When hexagonal potassium phosphide in P63/mmc ((0001) in-plane biaxial strain of +2.4%) is calculated with r2SCAN meta-GGA, the calculated VBM–CBM gap is 0.57 eV.

When orthorhombic cesium rubidium bromide Cs3RbBr4 in Cmmm (+2% [001] uniaxial strain) is calculated with r2SCAN meta-GGA (remark: without LO-TO splitting), the ω_max(Γ) is 87 cm^-1.

When hexagonal vanadium diselenide in P63/mmc (using the VS2 cell parameters) is calculated with LDA (VWN), the density of states within about 0.2 eV of the Fermi energy is 0.994 states/eV per atom and the maximum local spin moment is 0.001 μ_B.

When LaCu2Ga3 in P6/mmm is calculated with r2SCAN meta-GGA, the mean atomic volume is 17.3 Å3/atom.

When hexagonal strontium cadmium silicide SrCdSi in P63/mmc is calculated with HSE06 hybrid DFT (remark: without LO-TO splitting), the ω_max(Γ) is 276 cm^-1.

When hexagonal gadolinium oxide in P-3m1 ((10-10) in-plane biaxial strain of -1.2%) is calculated with HISS, the mean atomic volume is 14.0 Å3/atom. Measurements on unstrained Gd2O3 (Ia-3) find a volume of 15.70 Å³/atom (diffraction).

We ran DFT-LDA on WMo3Se4Te4 in P3m1 and found that its calculated VBM–CBM gap is 0.58 eV.

When Sn2ZrF8 in C2/m is calculated with HSE06+BSE, the binding energy of the lowest Q = 0 exciton is 1.055 eV, the spectral position of the lowest-energy bright exciton is 4.044 eV and the 589 nm refractive index with excitonic contributions included is 1.881.

We ran r2SCAN meta-GGA on trigonal hafnium niobium gallium nitride Hf3NbGa2N2 in P3m1 and found that its min. optical phonon freq. at Γ (imag. as negative) is 61.87 cm^-1.

When monoclinic rubidium lutetium scandium sulfide Rb2LuScS4 in P2/m is calculated with r2SCAN+D3(BJ)-ATM (remark: doubtful), the average electron effective mass is 0.64 m_0.

We ran r2SCAN meta-GGA on orthorhombic Al5PAsSb3 in Imm2 (at a pressure of 2 GPa) and found that its mean atomic volume is 25.4 Å3/atom.

We ran HSE06 hybrid DFT on rhombohedral magnesium aluminum gallium oxide Mg2AlGa3O8 in R-3m and found that its ΔEf is -2.45 eV per atom.

When tetragonal Mn-Fe-Zn compound Mn2FeZn in P4/mmm is calculated with r2SCAN meta-GGA (remark: doubtful: the cell isn't fully relaxed), the mean atomic volume is 12.9 Å3/atom.

We ran HSE06 hybrid DFT on Bi2Ti4O11 in C2/m (-1% biaxial strain in the (001) plane) and found that its calculated minimum direct energy gap is 4.074 eV, its total energy per atom referenced to zero strain is 2.216 meV atom⁻¹ and its ⟨σ∥⟩ (tension positive) is -2.930 GPa.

We ran r2SCAN meta-GGA on trigonal potassium yttrium sulfide KYS2 in P-3m1 and found that its ΔEf is -2.16 eV per atom.

When monoclinic CaAgI2Br in C2 is calculated with GGA-PBEsol, the ΔEf is -1.26 eV per atom.